Na5(CN2)2(N3) in Cm by r2SCAN+rVV10 → average volume per atom 13 Å^3/atom
Ge3(BO3)4 in I-43d, #220 by r2SCAN → calculated energy gap 5.4 eV
YZrSe2 in R-3m, #166 by r2SCAN → lowest of the three principal plasma energies 3.58 eV, fraction of incident solar radiation absorbed by a flat surface 28 %, plasmonic figure of merit −ε′/ε″ at 633 nm 1.83, reflectance R at λ = 633 nm 77 %, luminous transmittance in daylight (10 nm film) 57 %, reflectance difference between polarizations at 633 nm 2 points
KBH4 in P3m1, #156 by the Bethe-Salpeter equation (on r2SCAN's bands) → BSE binding energy of the lowest singlet exciton 1.501 eV, energy separation from S_1 to the first bright excitonic state 0.000 meV, first bright exciton's total oscillator strength 12.12 per nm³, oscillator strength of the first bright exciton along its strongest polarization direction 18.2 per nm³, ΔE_ST 497.7 meV
δ-TaNi3 by r2SCAN → spin polarization of the current (negative for minority spin) 0.0 %, minimum plasma frequency over all directions 2.74 eV, plasma frequency maximized over polarization directions 4.00 eV, resistivity–MFP product 13.8 10⁻¹⁶ Ω m², product of bulk resistivity and mean free path along the most favourable axis 10.3 10⁻¹⁶ Ω m², ρλ along the worst axis 24.8 10⁻¹⁶ Ω m²
CaTaN2 in R-3m, #166 by PBEsol, Reuss's bound at 300 K → bulk modulus in the Reuss approximation at 300 K calculated with the PBEsol functional 204.3 GPa
K2Tl2V2O7 in P-3m1, #164 by HSE06 → calculated lowest direct bandgap 3.17 eV
Pb2Ti3O8 in C2/m, #12 by r2SCAN+rVV10 (remark: without LO-TO splitting) → top zone-centre optical mode 684 cm⁻¹
SrCdTlH in P4/nmm by rev-vdW-DF2 → calculated density 7.36 g/cc, Fermi-level density of states 0.467 per eV per atom
C3N in P6/mmm, #191 by r2SCAN → E_form 0.2 eV per atom
KAuSe2 in P4/mbm by r2SCAN+rVV10 → calculated density 6.09 g/cc, energy above the convex hull of competing phases -54 meV per atom, cohesion energy 3.22 eV per atom
NaNi2S3 in P-3m1, #164 by r2SCAN, of the electrons alone, at long wavelengths → n_max − n_min 1.961
KMg2Cd2As3 in P-4m2 by HSE06 → calculated energy gap 1.2 eV
ordered Cs0.5K0.5SnP in P63/mmc, #194, start: r²SCAN by G₀W₀@r2SCAN → lowest direct r2SCAN+G0W0 bandgap 1.25 eV, difference between the direct and fundamental band gaps (G0W0 from r2SCAN) 0.00 eV
Al(SCN)Cl2 in Pm, #6 by r2SCAN+rVV10 → average volume per atom 20 Å^3/atom
O3-NaScO2 in R-3m, temperature: 300 by r2SCAN → lattice thermal conductivity along the most conductive direction at 300 K (BTE, r2SCAN) 15.41 W m⁻¹ K⁻¹, lowest principal lattice thermal conductivity at 300 K from the phonon Boltzmann equation with r2SCAN force constants 6.92 W m⁻¹ K⁻¹, lattice thermal conductivity anisotropy ratio κ_max/κ_min at 300 K (BTE, r2SCAN) 2.23, average lattice thermal conductivity κ_L at 300 K without isotope scattering (Boltzmann transport equation, r2SCAN) 12.58 W m⁻¹ K⁻¹, mean fractional phonon linewidth at T = 300 K from r²SCAN Boltzmann transport calculations 1.7 %, phonon mean free path at 50% cumulative lattice thermal conductivity at 300 K (BTE, r2SCAN) 15.6 nm
Tl2MnVCl6 in Fm-3m, #225 by r2SCAN+U+rVV10, averaged at 300 K → average hole effective mass 4.12 m_0
BaMgPb in P4/nmm, #129 by r2SCAN+rVV10 → average volume per atom 34 Å^3/atom
Rb3TlF4 in Pm-3m, #221 by DD-r2SCANH with spin-orbit coupling → difference between the lowest direct and fundamental band gaps (E_dir − E_g) in DD-r2SCANH 0.00 eV
K3AuHgC16 in P-6m2 by r2SCAN → lowest of the three principal plasma energies 0.21 eV, fraction of incident solar radiation absorbed by a flat surface 57 %, plasmonic figure of merit −ε′/ε″ at 633 nm 0.00, reflectance R at λ = 633 nm 6 %, luminous transmittance in daylight (10 nm film) 72 %, reflectance difference between polarizations at 633 nm 0 points
Na7CdBC57 in P1, wavelength: 633, thickness: 10 by r2SCAN → lowest of the three principal plasma energies 0.69 eV, principal plasma energy ratio ħω_p,mid/ħω_p,max 0.88
ZrGe2O6 in C2, #5 by r2SCAN → optical permittivity ε_opt 2.90, min. optical phonon freq. 79 cm⁻¹, maximum zone-center phonon frequency with LO-TO splitting 973 cm⁻¹, wavenumber span over which the real part of the dielectric function ε_1 is negative, within 770 to 1250 cm⁻¹ 78 cm⁻¹
Mg2InSbO6 in R3, #146 by r2SCAN → E_form -2.2 eV per atom
Na2LiPd3 in R-3m, #166 by r2SCAN → E_form -0.2 eV per atom
Zn2(AsO4)(OH) in Pnnm by r2SCAN+rVV10 → E_form -1.5 eV per atom [expt.: formation enthalpy -1402 kJ/mol (powder, 298.15 K, acid-solution calorimetry in 5 N HCl)]
KAsF6 in P-1, #2 by r2SCAN, on the structure from r2SCAN+rVV10, of the electrons alone, at long wavelengths → n (r²SCAN) 1.339, r2SCAN birefringence 0.031
La6Ge2I3Br4 in C2/m, #12 by r2SCAN+rVV10 → spin polarization of the current (negative for minority spin) 0.0 %, r.m.s. velocity on the Fermi surface 3.40 10⁵ m/s, minimum plasma frequency over all directions 0.62 eV, resistivity–MFP product 60.8 10⁻¹⁶ Ω m², product of bulk resistivity and mean free path along the most favourable axis 23.6 10⁻¹⁶ Ω m², ρλ along the worst axis 347.4 10⁻¹⁶ Ω m²
Tm3ScNi8Sn4 in Pm-3m, #221 by PBEsol, Reuss's bound at 300 K → bulk modulus in the Reuss approximation at 300 K calculated with the PBEsol functional 125.4 GPa
Mg3(BO3)2 in Pnnm, #58 by GW (G₀W₀@r2SCAN) → calculated energy gap 8.9 eV
Ca2Rh2H5 in P4/mmm, #123 by r2SCAN with the coupling to phonons → Sommerfeld constant γ from r2SCAN 4.99 mJ/(mol K²)
Sn7S8 in Fm-3m, #225 by r2SCAN+rVV10 → E_form -0.4 eV per atom
Rh2TlIn in Fm-3m, #225 by r2SCAN → magnetic moment per atom 0.0 μ_B/atom